Q: What does GGA-PBEsol give for alpha-quartz SiO2 (space group P3221) (-1.2% biaxial strain in the (0001) plane) (remark: without LO-TO splitting)?
A: The ω$_{max}$(Γ) is 1137 cm-1.
When unstrained SiO2 (P3221) is measured, the highest zone-centre phonon is 1157 cm⁻¹ (1.5 K, infrared reflectivity fit).

Q: What does BLYP give for ZrPd (space group Pm-3m) (lattice parameters set to TiPd values)?
A: The DOS near E$_{F}$ (about ±0.2 eV) is 1.072 states/eV per atom and the average Fermi velocity is 5.492 10⁵ m/s.

Q: What does GGA-PBE give for NbTi$_{2}$Si$_{6}$ (space group C222)?
A: The volume per atom is 14 A^3/atom.

Q: What does GGA-PBEsol give for CaCl2 (space group P42/mnm) (at 3 GPa)?
A: The CBM effective mass is 0.85 m_e.

Q: What does LDA+U give for Sr$_{2}$TiSnO$_{6}$ (space group Amm2) (remark: doubtful)?
A: The calculated bandgap is 2.2 eV.

Q: What does PET-OMat-S (machine-learned potential) give for w-boron nitride (space group P6$_{3}$mc) (under biaxial strain of +0.5% in the (10-10) plane)?
A: The volume per atom is 6 A^3/atom.
In experiments on unstrained BN (F-43m), the volume is 5.91 Å³/atom (diffraction).

Q: What does PW91 give for ZrMoN2 (space group P-6m2) (at 5 GPa)?
A: The DOS near E$_{F}$ (about ±0.2 eV) is 0.527 states/eV per atom and the average Fermi velocity is 2.663 10⁵ m/s.

Q: What does r²SCAN give for GeSiC (space group Imm2) (+2% biaxial strain in the (001) plane)?
A: The calculated bandgap is 0.0 eV.